Calculated properties

| Formula | Space group | System | Theory | V/N [Å3/atom] | observed |
|---|---|---|---|---|---|
| Ta2NbV2N5 | P3m1 | - | PBEsol | 9.8 | - |
| Lu2In3Ga3N8 | P3m1 | - | r²SCAN | 14.3 | - |
| B4PAsSb2 | I-42m | (001) biaxial strain, ε = -1.5% | PBEsol | 14.7 | - |
| SnGe3Si6 | Imm2 | (100) biaxial strain, ε = -1.5% | HSE06 | 21.6 | - |
| Si3Ge2Sn | I-4m2 | - | LDA | 22.5 | - |
| Zn7S6Se | R3m | - | r²SCAN | 20.0 | - |
| YZrB4 | P6/mmm | - | LDA | 10.7 | - |
| Ti3Pd5 | P4/mmm | (110) biaxial strain, ε = -0.8% | MEAM (force field) | 15.1 | - |
| CaH4Se2Br2 | C2/m | - | HSE06 | 25.2 | - |
| Co2AgAl | P3m1 | -1% uniaxial strain along [1-100] | EAM (force field) | 14.0 | - |
| FePd2Cu | P4/mmm | +1.5% [001] uniaxial strain | PBEsol | 13.2 | - |
| tetragonal potassium azide | - | - | PET-MAD-S 1.6 (machine-learned potential) | 16.4 | volume = 16.62 Å³/atom (diffraction) |